{"compound": "Cs", "space_group": "Im-3m", "experiment": "a = 6.05 Å (bcc, equilibrium value at absolute zero)", "method": "PBE+D3", "lattice constant a [Å]": 6.034}
{"compound": "Mn3Sn", "space_group": "P63/mmc", "experiment": "volume 15.77 Å³/atom (diffraction)", "method": "RPBE", "volume [Å³/atom]": 15.5}